DFT results

At the PBE+U level, Pb2CoF6 (space group Cmce) shows a total magnetic moment per atom of 0.33 Bohr magnetons per atom. At the DFT (r2SCAN) level, CaCu5-type LaNi5 (+1.6% (0001) biaxial strain) shows a total magnetic moment per atom of 0.29 Bohr magnetons per atom. According to DFT-PBE, BaMnSb2 (space group I4/mmm) (uniaxial strain ∥ [110]: +1.5%) has a total magnetic moment per atom of 0.00 Bohr magnetons per atom. At the DFT (r2SCAN) level, perovskite TlMnF3 (+2.25% uniaxial deformation along [001], cell otherwise fixed) shows a total magnetic moment per atom of 0.00 Bohr magnetons per atom. At the DFT-PBE level, MgCo2Sn2S2 (space group C2/m) (-4.5% equibiaxial strain in (001), other strain components zero) shows a total magnetic moment per atom of 0.00 Bohr magnetons per atom. At the PBE+U level, LiCoHfO4 (space group Imma) shows a total magnetic moment per atom of 0.00 Bohr magnetons per atom. At the DFT (r2SCAN) level, MnCoPt3Ni3 (space group P-4m2) shows a total magnetic moment per atom of 0.18 Bohr magnetons per atom. According to rSCAN, Heusler MnPd2Sb has a total magnetic moment per atom of 1.12 Bohr magnetons per atom. Experimentally, it has a saturation moment per atom of 1.1 μB (powder). At the rev-vdW-DF2 level, NiBrI (space group R3m) (+1.5% (0001) biaxial strain) shows a total magnetic moment per atom of 0.00 Bohr magnetons per atom. At the DFT-PBEsol level, BaLaFe2O6 (space group Fm-3m) (magnetic moments reversed on every other (111) plane) shows a total magnetic moment per atom of 0.00 Bohr magnetons per atom. According to DFT-PBEsol, CoCuCr4O8 (space group F-43m) (fixed CoCuRh4O8 cell) (remark: doubtful) has a total magnetic moment per atom of 0.79 Bohr magnetons per atom. According to DFT-PBEsol, Li2FeP2S6 (space group P312) (+1% biaxial strain in the (0001) plane) has a total magnetic moment per atom of 0.36 Bohr magnetons per atom. According to DFT-PBEsol, L10 NiPt has a total magnetic moment per atom of 0.48 Bohr magnetons per atom. Measurements on NiPt (disordered, Fm-3m) find a saturation moment per atom of 0.25 μB (disordered, vibrating sample magnetometer). At the RPBE level, AlB2-type CrB2 (space group P6/mmm) shows a total magnetic moment per atom of 0.54 Bohr magnetons per atom. According to PBE+rVV10L+U, ilmenite-type MnNiO3 (+0.8% (0001) biaxial strain) has a total magnetic moment per atom of 0.20 Bohr magnetons per atom. When unstrained MnNiO3 (ilmenite, R-3) is measured, the saturation moment per atom is 0.14 μB (approximate, per formula unit). According to HSE03, MgCuZnO3 (space group P3m1) (fixed MgCdZnO3 cell) has a total magnetic moment per atom of 0.17 Bohr magnetons per atom. According to DFT-PBEsol, Ce2NbVO8 (space group I-4) has a total magnetic moment per atom of 0.17 Bohr magnetons per atom. At the DFT (LDA) level, FeGeSi (space group Fmmm) shows a total magnetic moment per atom of 0.00 Bohr magnetons per atom. At the DFT-PBE level, FeCo7 (space group P4/mmm) (+3.38% shear deformation between [110] and [001]) shows a total magnetic moment per atom of 1.75 Bohr magnetons per atom. At the DFT-PBEsol level, L10 CoPt (space group P4/mmm) shows a total magnetic moment per atom of 1.10 Bohr magnetons per atom. Experiment gives it a net moment of 1.2 μB/atom. According to PBE+U, Cs2KFe2O4 (space group Cc) has a total magnetic moment per atom of 1.00 Bohr magnetons per atom. At the SCAN level, Ni3Ag4 (space group I4/mmm) shows a total magnetic moment per atom of 0.21 Bohr magnetons per atom. At the DFT (LDA) level, a nanosheet of VSSe (fixed MoSSe cell) shows a total magnetic moment per atom of 0.14 Bohr magnetons per atom. According to PBE+U, CuInF4 (space group Cmmm) (+1.8% shear strain between [010] and [100]) has a total magnetic moment per atom of 0.02 Bohr magnetons per atom. At the hybrid DFT (HSE06) level, GeMnO3 (space group R-3) shows a total magnetic moment per atom of 0.60 Bohr magnetons per atom. According to rSCAN, TaNbMo2Ir4Si4 (space group Pm) (-2.4% biaxial strain in the (001) plane) has a total magnetic moment per atom of 0.10 Bohr magnetons per atom. At the DFT-PBE level, tetrataenite (NiFe) (-1.5% (100) biaxial strain) shows a total magnetic moment per atom of 1.57 Bohr magnetons per atom. When unstrained Fe0.5Ni0.5 (alloy, Fm-3m) is measured, the saturation moment per atom is 1.69 μB (experimental value quoted from Swartzendruber et al.). According to PBE+U, V2Ni2AgO8 (space group P21/c) has a total magnetic moment per atom of 0.39 Bohr magnetons per atom. At the DFT-PBE level, ZrFe6Sn6 (space group P6/mmm) shows a total magnetic moment per atom of 0.00 Bohr magnetons per atom. At the PBE+U level, CoHf2O5 (space group Cmcm) shows a total magnetic moment per atom of 0.38 Bohr magnetons per atom. According to WC, Cu2Ga2HfSnO8 (space group Imm2) has a total magnetic moment per atom of 0.03 Bohr magnetons per atom. According to vdW-DF, NaMnO2 (space group P-1) has a total magnetic moment per atom of 0.00 Bohr magnetons per atom.